{"formula": "PtPb₄", "sg": "Ccce", "xc": "PET-OMat-S (machine-learned potential)", "average volume per atom [Å^3/atom]": 29, "lab value": "PtPb4 (P4/nbm): volume 26.55 Å³/atom (diffraction)"}
{"formula": "Mn₂Pt₃Ni₃", "sg": "P4mm", "case": "ε_[100] = +3%, uniaxial", "xc": "LDA", "net magnetization [μB/atom]": 1.1}
{"formula": "Ti₂MoNbRu₄", "sg": "Pmmm", "xc": "PBE", "mean density of states in a window of roughly ±0.2 eV centred on EF [states/eV per atom]": 0.881}
{"formula": "LiRu₃Si₂", "sg": "P6/mmm", "case": "lattice fixed to that of YRu₃Si₂", "xc": "SCAN", "net magnetization [μB/atom]": 0.4}
{"formula": "Cu₂PBr", "sg": "P6̄m2", "xc": "PBE+D3(BJ)", "heat of formation [eV atom⁻¹]": 0.2}
{"formula": "AlB₂N₂P", "sg": "Cm", "xc": "PBE+D3(BJ)", "lattice constant a [Å]": 10.82, "cell length b [Å]": 2.903, "lattice parameter c [Å]": 4.847, "crystallographic density Dx [g/cm^3]": 2.367, "average nearest-neighbour interatomic distance [Å]": 1.591, "lattice parameter β (conventional cell) [degrees]": 97.52}
{"formula": "Sr₂HfSnO₆", "sg": "Fm3̄m", "case": "pressure: 4.5 GPa", "xc": "optB88-vdW", "calculated energy band gap [eV]": 4.4}
{"formula": "Co₃NiSi₄", "sg": "R3", "case": "(0001) plane strained biaxially by +1.5%", "xc": "CHGNet 0.3.0 (machine-learned potential)", "E(ε) − E(0) [meV/atom]": 3.535, "mean in-plane normal stress in the tension-positive convention [GPa]": 3.475}
{"formula": "Sn2GeSiO8", "sg": "Pmmm", "case": "+4.5% shear strain between [010] and [100]", "xc": "PBE0", "calculated minimum direct energy gap [eV]": 3.679}
{"formula": "zinc metal", "sg": "Fmmm", "xc": "optB88-vdW", "mean density of states in a window of roughly ±0.2 eV centred on EF [states/eV per atom]": 0.255, "VRH shear modulus G [GPa]": 15.50, "aggregate Young's modulus Y (VRH) [GPa]": 42.61, "Poisson's ratio (Voigt–Reuss–Hill average)": 0.375, "longitudinal sound velocity vl (polycrystalline) [km s⁻¹]": 3.383, "speed of sound (shear waves, polycrystal) [km s⁻¹]": 1.514, "lab value": "Zn (P63/mmc): Young's modulus 108 GPa (298 K), Poisson's ratio 0.249 (isotropic), longitudinal speed of sound 4.21 km/s (298 K), transverse speed of sound 2.44 km/s (298 K); Zn (hexagonal, P63/mmc): shear modulus 41.9 GPa"}
{"formula": "alpha-SnO", "sg": "P4/nmm", "xc": "LDA", "average volume per atom [Å^3/atom]": 16, "lab value": "volume 18.13 Å³/atom (296 K, diffraction)"}
{"formula": "Ca4PBiO", "sg": "I4mm", "case": "+0.5% biaxial strain in the (100) plane", "xc": "PBE", "lattice parameter c [Å]": 16.42, "crystallographic density Dx [g/cm^3]": 3.957, "average nearest-neighbour interatomic distance [Å]": 2.605, "shortest P nearest-neighbour distance [Å]": 2.896, "longest P bond length in the first coordination shell [Å]": 3.713, "strain along the (100) plane normal [%]": -0.260}
{"formula": "Co3Ge2", "sg": "P-6m2", "case": "+1.5% uniaxial strain along [0001], other dimensions held", "xc": "PBEsol", "mean density of states in a window of roughly ±0.2 eV centred on EF [states/eV per atom]": 0.990, "spin polarization near the Fermi level [%]": -35.29, "maximum local spin moment [Bohr magnetons]": 0.818, "E(ε) − E(0) [meV/atom]": 3.014, "applied uniaxial stress (σ > 0 for tension) [GPa]": 5.125}
{"formula": "MnPTe3", "sg": "C2/m", "case": "-3% biaxial strain in the (001) plane, other dimensions held", "xc": "rev-vdW-DF2", "mean density of states in a window of roughly ±0.2 eV centred on EF [states/eV per atom]": 0.491, "maximum local spin moment [Bohr magnetons]": 2.172, "E(ε) − E(0) [meV/atom]": 13.94, "mean in-plane normal stress in the tension-positive convention [GPa]": -2.986}
{"formula": "Ga₃SbN₄", "sg": "P4̄3m", "xc": "GFN1-xTB (tight binding)", "average volume per atom [Å^3/atom]": 14}
{"formula": "willemite-II Si3N4", "sg": "I-43d", "xc": "PBEsol", "crystallographic density Dx [g/cm^3]": 3.461, "average nearest-neighbour interatomic distance [Å]": 1.748, "lattice constant a [Å]": 6.457, "average of the 4 shortest interatomic distances from the Si site [Å]": 1.748, "lab value": "Si3N4 (phase not stated): density 3.18 g/cm³ (ceramic, >99% pure)"}
{"formula": "ordered ZrSn₀.₅Si₀.₅O₄", "sg": "Pmmm", "xc": "r²SCAN", "crystallographic density Dx [g/cm^3]": 5.499, "average nearest-neighbour interatomic distance [Å]": 1.961, "lattice constant a [Å]": 3.110, "cell length b [Å]": 6.578, "lattice parameter c [Å]": 6.748, "average of the 6 shortest interatomic distances from the Zr site [Å]": 2.094}
{"formula": "Zr₆PtGa₂", "sg": "P6̄2m", "xc": "SevenNet-0 (machine-learned potential)", "single-crystal elastic constant C44 [GPa]": 4.82, "Poisson's ratio (Voigt–Reuss–Hill average)": 0.462, "longitudinal sound velocity vl (polycrystalline) [km s⁻¹]": 3.795, "speed of sound (shear waves, polycrystal) [km s⁻¹]": 1.013, "Debye temperature ΘD from the average sound velocity [K]": 124.8}
{"formula": "ordered Ta₀.₂₅Nb₀.₇₅N", "sg": "C2", "case": "C2 atomic arrangement with 44% mixed pairs", "xc": "PET-OMat-S (machine-learned potential)", "heat of formation [eV atom⁻¹]": -1.2}
{"formula": "rock-salt MgS", "sg": "Fm-3m", "case": "-1% biaxial strain in the (001) plane", "xc": "LDA", "hole effective mass (harmonic mean over directions) [mₑ]": 0.482, "E(ε) − E(0) [meV/atom]": 2.056, "mean in-plane normal stress in the tension-positive convention [GPa]": -1.979}
{"formula": "ZrTi2N3", "sg": "C2/m", "case": "-1.2% biaxial strain in the (010) plane", "xc": "r²SCAN", "average volume per atom [Å^3/atom]": 10}
{"formula": "TiVO₄", "sg": "Cmmm", "case": "+2.4% equibiaxial strain in (100), other strain components zero", "xc": "LDA", "net magnetization [μB/atom]": 0.2}
{"formula": "ordered CoGe₀.₅Si₀.₅", "sg": "P2₁", "case": "ε_[010] = +1%, uniaxial", "xc": "PBE0", "remark": "doubtful: the step to a band edge, which was taken from another method's bands, may not hold here", "calculated energy band gap [eV]": 0.7}
{"formula": "ordered BaZr₀.₅Hf₀.₅O₃", "sg": "P4/mmm", "xc": "PBE", "electron band mass [mₑ]": 0.51}